First-principles data

## hexagonal K$_3$P (space group P6$_3$/mmc)
GGA-PBE results
calculated lowest direct bandgap: 0.321 eV

## rhombohedral ordered CdS$_{0.8}$Se$_{0.2}$(11$\bar{2}$0) (space group R3m), t$_{film}$ = 4.2 Å
HSE06@PBE results
calculated lowest direct bandgap: 2.904 eV

## BAlN2 (space group P3m1), (11-20) surface, 8.6 Å film
GGA-PBEsol results
calculated lowest direct bandgap: 2.700 eV

## ZnSiS3 (space group Cc), (010) surface, 5.6 Å film
HSE06@PBE results
calculated lowest direct bandgap: 2.798 eV

## corundum-type In$_2$O$_3$(0001), t$_{film}$ = 4.9 Å
HSE06@PBE results
calculated lowest direct bandgap: 2.659 eV
measured: bulk In2O3 (Ia-3): band gap 2.6 eV

## monoclinic AlB$_3$N$_3$P(010) (space group Cm), t$_{film}$ = 7.0 Å
HSE06@PBE results
calculated lowest direct bandgap: 2.136 eV

## rhombohedral ordered ZnSe$_{0.2}$Te$_{0.8}$ (space group R3m)
r²SCAN results
calculated lowest direct bandgap: 1.177 eV

## PbCdSTe (space group R3m), (11-20) surface, 4.3 Å film
GGA-PBEsol results
calculated lowest direct bandgap: 2.239 eV

## monoclinic MgBe$_3$O$_4$(010) (space group Cm), t$_{film}$ = 4.3 Å
PBE0@PBE results
calculated lowest direct bandgap: 6.047 eV

## tetragonal CsPbBr$_3$ (space group I4/mcm)
GGA-PBE results
calculated lowest direct bandgap: 1.572 eV

## WZ InAs(10$\bar{1}$0), t$_{film}$ = 7.4 Å
GGA-PBEsol results
calculated lowest direct bandgap: 0.809 eV
measured: InAs (wurtzite, P63mc): band gap 0.44 eV (nanostructure, 300 K, polarized photocurrent spectroscopy)

## ZrO2, (010) film, about 8 Å thick
GGA-PBE results
calculated lowest direct bandgap: 2.036 eV